DFT results

C15 Ni2Sc by PBE0 → volume 13.4 Å³ per atom; vs experiment: volume = 13.84 Å³/atom (diffraction)
Heusler Ru2SnTi by vdW-DF3-opt2 → volume 15.3 Å³ per atom